Calculated properties

Experimentally, ZrN (Fm-3m) has a volume of 11.99 Å³/atom (diffraction). According to DFT-PBEsol, ZrN (P63/mmc) has a volume per atom of 11.8 Å³/atom.